Calculations on orthorhombic Cd₂TeS in Pmc2₁ with r²SCAN+rVV10 yield a volume of 29.5 Å³/atom.
Calculations on hexagonal ZrOsSi in P-62m with DFT-r2SCAN yield a volume of 15.9 Å³/atom.
With DFT-r2SCAN, we obtain for orthorhombic LuPdAl in Imma a volume of 18.2 Å³/atom.
Calculations on triclinic Ta₄Nb₃Mo₂ in P-1 with DFT-r2SCAN yield a volume of 17.4 Å³/atom.
With HSE06+D3, we obtain for monoclinic Cu₂CdSiSe₃S in Cm a volume of 20.9 Å³/atom.
With DFT-r2SCAN, we obtain for rhombohedral Li₄Zr₃S₈ in R-3m a volume of 20.4 Å³/atom.
With r²SCAN+rVV10, we obtain for monoclinic Na₁₂Cd₇In in Cm a volume of 28.5 Å³/atom.
With r²SCAN+rVV10, we obtain for Td-NbIrTe4 in Pmn21 a volume of 26.6 Å³/atom.
Calculations on MgHf3N in Pm-3m with r²SCANh yield a volume of 17.6 Å³/atom.
With r²SCAN+rVV10, we obtain for monoclinic WMo₇Se₁₆ in Cm a volume of 20.7 Å³/atom.
Calculations on hexagonal MgPdSi in P6₃/mmc with DFT-r2SCAN yield a volume of 15.9 Å³/atom.
Calculations on alpha-Sr₂V₂O₇ in P-1 with DFT-r2SCAN yield a volume of 14.5 Å³/atom. In experiments on Sr2V2O7 (P41), the volume is 14.50 Å³/atom (diffraction).